* LiYSSe (R3m): PBEsol bulk modulus K 49 GPa
* trigonal V4Cu2CN (P-3m1): HSE06 volume per atom 11.2 Å3/atom
* TeO2 (Fdd2), -1% uniaxial strain along [010]: HSEsol calculated lowest direct band-gap energy E_dir 5.278 eV [observed: unstrained TeO2 (alpha-TeO2 (paratellurite), P41212): smallest direct gap = 3.79 eV (powder, diffuse reflectance spectroscopy)]
* Mn3Ga2Al (Cmmm): r2SCAN magnetization M 1.40 μ_B/atom
* triclinic CoHgC4N4Se3S (P1): PBEsol+DMFT calculated bandgap 2.60 eV
* Li6S2Se (I4/mmm), -0.75% biaxial strain in the (001) plane: TASK calculated lowest direct band-gap energy E_dir 5.075 eV
* tetragonal IrIn6 (P4/mmm), (001)-plane biaxial strain: -2%: r2SCAN+D3(BJ) electronic DOS in a window of about ±0.2 eV centered on the Fermi energy 0.449 states/eV per atom, average in-plane stress (σ_xx + σ_yy)/2 (tensile > 0) -1.744 GPa
* NaGaO2 (I-42d): SevenNet-0 (machine-learned potential) volume per atom 13.5 Å3/atom [observed: NaGaO2 (Pna21): volume = 13.12 Å³/atom (diffraction)]